Calculated properties

We ran PBEsol on HgCu₄ (I4/m) ([110] axis strained uniaxially by -2%) and found that its volume is 13.0 Å³/atom.
When Ca₂HgF₆ (Immm) is calculated with LDA, the volume is 13.0 Å³/atom.
When Cd₂PbSe₂S₂ (Fmm2) is calculated with PET-OMAD-S (machine-learned potential), the volume is 27.5 Å³/atom.
Experimentally, unstrained NbCrN (P4/nmm) has a volume of 11.36 Å³/atom (diffraction). We ran r2SCAN on NbCrN (P4/nmm) ([001] axis strained uniaxially by +2%) and found that its volume is 11.3 Å³/atom.
We ran SevenNet-l3i5 (machine-learned potential) on Ba₂HfO₄ (Pbam) and found that its volume is 17.3 Å³/atom.
We ran LDA on NiAlSb (F-43m) and found that its volume is 16.6 Å³/atom.
We ran r2SCAN+D3(BJ) on KRbTl2O2 (Cm) (-1.6% biaxial strain in the (010) plane) and found that its volume is 23.5 Å³/atom.
When Pd₂AgZn (Fm-3m) (at 12 gigapascals) is calculated with BEEF-vdW, the volume is 14.7 Å³/atom.
We ran PBEsol on TiGaB (P-6m2) and found that its volume is 11.9 Å³/atom.
We ran PBEsol on Ni₂Ru₃ (R-3m) and found that its volume is 12.4 Å³/atom.
Measurements on WS2 (R3m) find a volume of 17.74 Å³/atom (diffraction). We ran rev-vdW-DF2 on 3R-WS2 (R3m) and found that its volume is 18.0 Å³/atom.
We ran r2SCAN+SOC on InGaAl₄P₂Bi₄ (Cm) and found that its volume is 28.7 Å³/atom.
When HfP2 (P4/nmm) is calculated with PBEsol, the volume is 15.9 Å³/atom.
We ran PBEsol on TaZrTi₂N₄ (Pmm2) and found that its volume is 10.2 Å³/atom.
We ran vdW-DF-cx on Hf6PtAl2 (P-62m) and found that its volume is 19.9 Å³/atom.
We ran PET-OMat-S (machine-learned potential) on Na₂Hf₂O₅ (C2/m) ([100] axis strained uniaxially by -0.75%) and found that its volume is 16.9 Å³/atom.
When In₂Ga₂TeSe₅ (Cm) is calculated with rVV10, the volume is 28.0 Å³/atom.
We ran SCAN on Li₂SiF₆ (P-31m) and found that its volume is 8.9 Å³/atom.
As measured, unstrained ZnS (P63mc) has a volume of 19.81 Å³/atom (diffraction). When wurtzite ZnS (P63mc) (+2% biaxial strain in the (10-10) plane) is calculated with PBEsol, the volume is 19.6 Å³/atom.
We ran PET-OMat-S (machine-learned potential) on Sr₂AuZn (R3m) and found that its volume is 35.5 Å³/atom.
We ran PBEsol on V₅Mo₂ (I4/mmm) (at 5 gigapascals) and found that its volume is 13.3 Å³/atom.
Experiment gives unstrained PdSn2 (I41/acd) a volume of 21.37 Å³/atom (diffraction). We ran PBEsol on PdSn₂ (Fm-3m) ([001] axis strained uniaxially by +3%) and found that its volume is 22.5 Å³/atom.
When BaCu₂Al (P6₃/mmc) is calculated with PET-OMat-S (machine-learned potential), the volume is 23.1 Å³/atom.
When TiCr₅ (C2/m) ((010) plane strained biaxially by -0.8%) is calculated with WC, the volume is 11.8 Å³/atom.